Calculated properties

Compound	Space group	Functional	Volume per atom [Å³/atom]	lab value
Mg4TeSe3	P-43m	GGA-PBE	28.7	-
BST50	P4/mmm	MACE-MPA-0 (machine-learned potential)	12.7	-
Ti2SnO6	C222	AM05	20.8	-
ThSi2-type barium digermanide	-	PET-MAD-S 1.6 (machine-learned potential)	28.0	volume 27.76 Å³/atom (diffraction)
InAl3N4	Pm-3m	GGA-PBE	9.8	-
AlIn2Sb3	I-4m2	GGA-PBE	33.9	-
AlGaO3	R3	RPBE+D3	9.8	-
NbZr2TiO8	Pmmm	MACE-MPA-0 (machine-learned potential)	12.4	-
BaPbO3	Imma	MACE-MPA-0 (machine-learned potential)	16.4	volume 15.44 Å³/atom (diffraction)
GaCdY3S7	P6_3	LDA	19.8	-
BiYSe2	P4/mmm	MACE-MPA-0 (machine-learned potential)	26.9	-
rock-salt aluminum nitride	-	LDA	8.1	AlN (P63mc): volume 10.43 Å³/atom (diffraction)
GaInSc2Mg2C4	I-42m	PET-OMat-S (machine-learned potential)	15.6	-
Nb4AsN3	C2	GGA-PBE	12.8	-
IrPtGeSi	P21/m	PET-OMat-S (machine-learned potential)	15.7	-
Al2NP	P3m1	PET-OMAD-S+D3(BJ) (machine-learned potential)	14.6	-
Zn2SeS	P-4m2	r²SCAN	21.1	-
Sn2ZrGeO8	I-4	rigid-ion Morse (force field)	11.0	-
Co2FeWP2	Pmn2_1	MACE-MPA-0 (machine-learned potential)	11.4	-
SiGeC2	P-4m2	GFN1-xTB (tight binding)	11.8	-
Si4Ge2CSn	Cm	MACE-MPA-0 (machine-learned potential)	20.1	-
tetragonal SrHfO3	I4/mcm	GGA-PBEsol	13.4	-
Ta3Ti	Fm-3m	r²SCAN	17.8	-
Ta2Al2Bi2LiKO12	I4mm	MACE-MPA-0+D3(BJ) (machine-learned potential)	12.0	-
ferroelectric lithium tantalate	-	PET-OMAD-S (machine-learned potential)	10.5	volume 10.56 Å³/atom (diffraction)
CSi2	Imma	PET-OMat-S (machine-learned potential)	12.5	-
HgCdCl4	C2/m	PBE+D3(BJ)	25.5	-
InAlSb2	P-4m2	PET-OMAD-S (machine-learned potential)	31.7	-
Cu2Co	I4/mmm	MACE-MPA-0 (machine-learned potential)	11.6	-
ZnCa2N2	I4/mmm	GGA-PBEsol	15.7	volume 16.26 Å³/atom (diffraction)
Zn8S6SeTe	Cm	SevenNet-l3i5+D3(BJ) (machine-learned potential)	21.0	-
ZnHgSeTe	P3m1	Stillinger-Weber (force field)	27.7	-